First-principles data

## C1 Ca2 Co2 Si1 (space group C2/m)
DFT (PBEsol) results
cell volume per atom: 16.6 Å3/atom

## LuIr (space group P63/mmc), +1.2% uniaxial strain along [0001]
AM05 results
cell volume per atom: 21.2 Å3/atom
experiment: unstrained LuIr (Pm-3m): volume 18.46 Å³/atom (diffraction)

## YTeBr (space group Pmmn)
HSE06+D3 results
cell volume per atom: 35.4 Å3/atom

## half-Heusler TiCoSb, -3% axial strain in the [110] direction
r2SCAN-L results
cell volume per atom: 16.6 Å3/atom